| crystal | symmetry | case | functional | remark | result | observed |
|---|---|---|---|---|---|---|
| rorisite (CaClF) | P4/nmm, No. 129 | - | DD-r2SCANH | - | excess of the least direct gap over the band gap by DD-r2SCANH 0.00 eV | - |
| LiCr2O4 | Fd-3m | - | r2SCAN+U | - | energy of formation -2.25 eV per atom | - |
| ScRhP | P-62m | - | r2SCAN | - | mismatch between the filled Rh d states and copper's 0.67 eV | - |
| MgCu2Be3 | P6/mmm, No. 191 | - | r2SCAN | - | bulk modulus 113 GPa | - |
| ScCoBe | Cmcm | - | r2SCAN | - | shear modulus 54 GPa; Young's modulus 140 GPa | - |
| ScPd2Sb | Fm-3m, No. 225 | - | r2SCAN+rVV10 | - | energy of formation -0.86 eV per atom | - |
| monoclinic AgO | - | - | r2SCANh | - | energy of formation -0.08 eV per atom | formation enthalpy -12.1 kJ/mol (298 K) |
| TlTaCl6 | C2/c, No. 15 | - | PBE | - | net moment 0.00 μB per atom | - |
| K3SiCl6 | C2/m | - | r2SCAN+rVV10 | - | calculated least direct gap 4.52 eV | - |
| ZrTiAg | I4mm, No. 107 | - | r2SCAN | - | net moment 0.00 μB per atom | - |
| MnBr2 | P-3m1, No. 164 | - | r2SCAN+U+rVV10 | - | largest atomic moment 4.55 μB; magnetisation 0.37 T; lead of parallel spins over the best other order -22 meV per magnetic atom | MnBr2 (trigonal, P-3m1): ordered moment 5 μB (for Mn, 1.35 K) |
| NaTlF4 | I41/amd | - | r2SCAN, of the electrons alone | - | refractive index 1.653; birefringence 0.058 | - |
| Ba2LaNbO6 | C2/m, No. 12 | - | r2SCANh | - | energy of formation -3.31 eV per atom | - |
| Ga3PSe3 | C2221, No. 20 | - | r2SCAN | - | net moment 0.00 μB per atom | - |
| TiVO4 | Pmc21, No. 26 | - | r2SCAN+U | - | density 2.83 g/cm³; energy above competing phases 60 meV/atom | - |
| Co6Fe3Ge3O16 | C2, No. 5 | - | r2SCAN | - | energy of formation -1.50 eV per atom | - |
| EuTe | F-43m | - | r2SCAN+D3 | - | volume 48.5 Å³ per atom | EuTe (Fm-3m): volume 35.68 Å³/atom (diffraction) |
| La2AsTe | R-3m, No. 166 | - | r2SCAN | - | energy of formation -1.90 eV per atom | - |
| half-Heusler TiNiSn | F-43m | - | the RPA on formation and cohesion (on PBEsol's orbitals) | from hcp Ti and white Sn | formation energy by the RPA -0.59 eV per atom | - |
| CeTcB2 | Pnma, No. 62 | - | r2SCAN | - | volume 13.0 Å³ per atom | - |
| YFe(BO3)2 | R-3, No. 148 | - | PBE | - | calculated band gap 1.06 eV | - |
| TiFeRuAl | P4/nmm, No. 129 | - | r2SCAN | - | volume 13.5 Å³ per atom | - |
| Fe2RhAl2 | Cmmm, No. 65 | - | r2SCAN | the magnetic order is undecided | largest atomic moment 2.81 μB; magnetisation 0.00 T; size of the spin polarisation at Fermi level 0.0 %; lead of parallel spins over the best other order -1 meV per magnetic atom | - |
| Mn6Ge11O28 | P-1, No. 2 | - | r2SCAN+U+rVV10 | - | calculated band gap 2.19 eV | - |
| RbK3Mn3F11 | Amm2 | - | r2SCAN+U | - | volume 16.1 Å³ per atom | - |
| RbZr2N3 | I4/mmm, No. 139 | - | PBE | - | density 5.28 g/cm³; energy above competing phases -44 meV/atom; cohesive energy 6.08 eV/atom | - |
| VCoB8 | P2/m, No. 10 | - | PBE | - | net moment 0.00 μB per atom | - |
| MnFeCo4Ge2 | P4/mmm, No. 123 | - | r2SCAN | - | net moment 1.38 μB per atom | - |
| SrZnO2 | Pnma | - | r2SCANh | - | energy of formation -2.33 eV per atom | - |
| Rb2CoFeO4 | Pc | transition: Curie | r2SCAN linear response, Monte Carlo | - | Curie temperature by linear response 914 K | - |
| NiCoO2 | P4/mmm, No. 123 | - | r2SCAN | - | density 6.71 g/cm³; energy above competing phases 74 meV/atom; cohesive energy 4.88 eV/atom | - |
| RbAuBr2 | I4/mcm, No. 140 | - | HSE06 | - | calculated band gap 3.73 eV | - |